## SrAg2SiS3Se (P1)
PET-MAD-S 1.6 (machine-learned potential) results
Voigt–Reuss–Hill shear modulus: 17.35 GPa
Hill Young's modulus EH: 46.04 GPa
νH: 0.327
polycrystalline longitudinal sound velocity: 3.815 km/s
polycrystalline shear wave velocity: 1.936 km/s
elastic Debye temperature θD: 228.1 K

## cubic GaN, at p = 6 GPa
DFT (PBEsol) results
Voigt–Reuss–Hill shear modulus: 107.5 GPa
Hill Young's modulus EH: 276.2 GPa
single-crystal elastic constant C11: 294.6 GPa
single-crystal elastic constant C12: 173.6 GPa
single-crystal elastic constant C44: 158.0 GPa
lab value: GaN (F-43m): Young's modulus 293 GPa (film, Berkovich nanoindentation), C12 149 GPa (film, 515 nm, 295 K, surface Brillouin scattering), C44 157.7 GPa (film, 515 nm, 295 K, surface Brillouin scattering); GaN (F-43m) at ambient pressure: C11 285 GPa (4.7 K, picosecond acoustics); GaN (P63mc) at ambient pressure: shear modulus 123 GPa (isotropic average of measured elastic constants)

## Cs2AgAuCd2Se4 (C2/m)
SevenNet-0 (machine-learned potential) results
Voigt–Reuss–Hill shear modulus: 4.85 GPa
Hill Young's modulus EH: 12.85 GPa
maximum phonon frequency at Γ (simulation cell): 210.4 1/cm
ΔE_mix vs. Cmme CsAuCdSe2 and Cmme CsAgCdSe2: 0.190 meV per atom
νH: 0.325
polycrystalline longitudinal sound velocity: 1.839 km/s

## VPd2Cu (P4/mmm)
PET-OMAD-S (machine-learned potential) results
Voigt–Reuss–Hill shear modulus: 76.47 GPa
Hill Young's modulus EH: 202.1 GPa
single-crystal elastic constant C11: 302.1 GPa
single-crystal elastic constant C12: 101.4 GPa
single-crystal elastic constant C13: 162.3 GPa
single-crystal elastic constant C33: 241.3 GPa

## Mg4RhNi (P4/mmm)
DFT (PBEsol) results
Voigt–Reuss–Hill shear modulus: 43.18 GPa
Hill Young's modulus EH: 106.2 GPa
single-crystal elastic constant C11: 130.7 GPa
single-crystal elastic constant C12: 53.96 GPa
single-crystal elastic constant C13: 48.35 GPa
single-crystal elastic constant C33: 66.50 GPa

## half-Heusler MgCuSn
PET-OMAD-S (machine-learned potential) results
Voigt–Reuss–Hill shear modulus: 36.53 GPa
Hill Young's modulus EH: 92.84 GPa
single-crystal elastic constant C11: 113.9 GPa
single-crystal elastic constant C12: 44.28 GPa
single-crystal elastic constant C44: 37.74 GPa
νH: 0.271

## In2Ga3N4Sb (R3m)
PET-MAD-S 1.6 (machine-learned potential) results
Voigt–Reuss–Hill shear modulus: 26.33 GPa
Hill Young's modulus EH: 70.41 GPa
single-crystal elastic constant C11: 171.9 GPa
single-crystal elastic constant C12: 75.90 GPa
single-crystal elastic constant C13: 19.13 GPa
single-crystal elastic constant C33: 111.1 GPa

## Pb2Se3S (Pm)
PET-OMat-S (machine-learned potential) results
Voigt–Reuss–Hill shear modulus: 7.67 GPa
Hill Young's modulus EH: 21.33 GPa
maximum phonon frequency at Γ (simulation cell): 352.5 1/cm
νH: 0.391
polycrystalline longitudinal sound velocity: 2.679 km/s
polycrystalline shear wave velocity: 1.134 km/s

## LuIn2GaN4 (P3m1)
PET-MAD-S 1.6 (machine-learned potential) results
Voigt–Reuss–Hill shear modulus: 52.02 GPa
Hill Young's modulus EH: 138.9 GPa
single-crystal elastic constant C11: 218.2 GPa
single-crystal elastic constant C12: 102.5 GPa
single-crystal elastic constant C13: 97.53 GPa
single-crystal elastic constant C33: 231.8 GPa

## K5AuCl4 (C2/m)
PET-OMAD-S (machine-learned potential) results
Voigt–Reuss–Hill shear modulus: 8.29 GPa
Hill Young's modulus EH: 21.09 GPa
νH: 0.272
polycrystalline longitudinal sound velocity: 3.073 km/s
polycrystalline shear wave velocity: 1.720 km/s
elastic Debye temperature θD: 180.2 K

## In4P3Sb (R3m)
DFT (PBEsol) results
Voigt–Reuss–Hill shear modulus: 26.78 GPa
Hill Young's modulus EH: 69.63 GPa
single-crystal elastic constant C11: 98.41 GPa
single-crystal elastic constant C12: 40.56 GPa
single-crystal elastic constant C13: 33.87 GPa
single-crystal elastic constant C33: 109.3 GPa

## MgAgCl3 (P-31m)
DFT (PBEsol) results
Voigt–Reuss–Hill shear modulus: 6.24 GPa
Hill Young's modulus EH: 17.22 GPa
single-crystal elastic constant C11: 60.38 GPa
single-crystal elastic constant C12: 30.75 GPa
single-crystal elastic constant C13: 10.48 GPa

## Li2GaBS4 (I-4)
MACE-MPA-0+D3(BJ) (machine-learned potential) results
Voigt–Reuss–Hill shear modulus: 27.50 GPa
Hill Young's modulus EH: 72.11 GPa
single-crystal elastic constant C11: 98.65 GPa
single-crystal elastic constant C12: 38.21 GPa
single-crystal elastic constant C13: 55.90 GPa
single-crystal elastic constant C33: 75.69 GPa

## chalcopyrite MgSiAs2 (I-42d)
DFT (PBEsol) results
Voigt–Reuss–Hill shear modulus: 27.03 GPa
Hill Young's modulus EH: 70.88 GPa
single-crystal elastic constant C11: 99.50 GPa
single-crystal elastic constant C12: 45.92 GPa
single-crystal elastic constant C13: 53.24 GPa
single-crystal elastic constant C33: 68.05 GPa

## Li2SrO2 (P-3m1)
PBEsol+D3 results
Voigt–Reuss–Hill shear modulus: 61.52 GPa
Hill Young's modulus EH: 150.2 GPa
single-crystal elastic constant C11: 149.5 GPa
single-crystal elastic constant C12: 43.36 GPa
single-crystal elastic constant C13: 58.55 GPa

## Ir2B3 (P63/mmc)
PET-OMat-S (machine-learned potential) results
Voigt–Reuss–Hill shear modulus: 74.50 GPa
Hill Young's modulus EH: 205.0 GPa
single-crystal elastic constant C11: 298.2 GPa
single-crystal elastic constant C12: 210.7 GPa
single-crystal elastic constant C13: 263.0 GPa
single-crystal elastic constant C33: 584.1 GPa